Crystal; Space group; Case; Method; Remark; Theoretical lowest direct bandgap [eV]; expt.
PtSSe; C2/m, No. 12; two-dimensional (2D) nanosheet, layer count 2; HSE06+D3; -; 1.865; -
Cu2SnCl6; R-3; -; vdW-DF-cx; -; 0.463; -
zircon-type lutetium orthovanadate; -; (100) surface, film thickness 10.5 Å; HSE; -; 4.575; bulk LuVO4 (I41/amd): band gap = 3.8 eV (single crystal)
beta-NaFeO2-type zinc germanium nitride; -; (010) surface, film thickness 16.0 Å; HSE; -; 2.950; bulk ZnGeN2 (Pna21): band gap = 3.2 eV (powder, diffuse reflectance at room temperature)
Sn2ZrF8; C2/m, No. 12; -; rVV10; -; 3.874; -
strontium nickelate (SrNiO3); Pnma, No. 62; (001) surface, film thickness 5.3 Å; GGA-PBEsol; doubtful: the gap is so narrow that the bands may be crossed or inverted; 0.150; -
ordered Cd0.2Zn0.8S; Imm2, No. 44; (100) surface, film thickness 3.8 Å; HSE; -; 3.727; Cd0.2Zn0.8S (alloy, F-43m): band gap = 3.25 eV (film, 190 nm, optical absorption)
CdHgSeTe; Pmc21, No. 26; (010) surface, film thickness 7.7 Å; HSE; -; 1.539; -
TiBr2; C2/m; -; HSE06+D3; -; 0.691; -
AgCd2GaSe4; Cm, No. 8; (010) surface, film thickness 10.4 Å; HSE; -; 1.871; bulk AgCd2GaSe4 (Pmn21): band gap = 1.7 eV (293 K, optical absorption edge)
hafnium molybdate (HfMo2O8); P-3m1, No. 164; two-dimensional (2D) nanosheet, layer count 2; MS0; -; 3.774; -
Hf3ZrSeTe7; Cm, No. 8; two-dimensional (2D) nanosheet, 1L; HSE06+D3(BJ); doubtful; 0.238; -
ZrP2O6F2; P-3m1, No. 164; two-dimensional (2D) nanosheet, layer count 3; r²SCAN+D3(BJ); -; 4.849; -
In2GaP2Sb; Imm2, No. 44; (010) surface, film thickness 6.3 Å; vdW-DF-C09; -; 0.819; -
ZrTi2GeO8; Cmm2, No. 35; -; HISS; -; 4.107; -
KCuSe; P63/mmc; (11-20) surface, 4.1 Å film; HSE; -; 2.678; -
Pb3SeTe2; Immm, No. 71; (001) surface, film thickness 20.1 Å; GGA-PBEsol; doubtful: the gap is so narrow that the bands may be crossed or inverted; 0.244; -
GeGaSbSe; P3m1, No. 156; two-dimensional (2D) nanosheet, 1L; LDA; -; 0.558; -
KCd2Zn2As3; R-3m; (11-20) surface, 6.3 Å film; HSE; -; 1.140; -
ScTaO4; P2/m; sheet, 3 layers; HSE06+D3(BJ); -; 5.105; -
Rb2AgRhCl6; -; (10-10)-oriented slab, ~12 Å thick, indexed on the ordered crystal's axes, outermost Rb replaced by Na; HISS; -; 3.669; -
HfSeTe; C2/m, No. 12; two-dimensional (2D) nanosheet, layer count 2; r²SCAN; -; 0.380; -
SbAsTe3; Pnma, No. 62; two-dimensional (2D) nanosheet, layer count 3; sX-LDA; -; 0.860; -
RbSnCl2I; P21/m, No. 11; (001) surface, film thickness 8.2 Å; LDA; doubtful: the cell's symmetry or starting geometry may have kept it from a lower structure; 2.236; -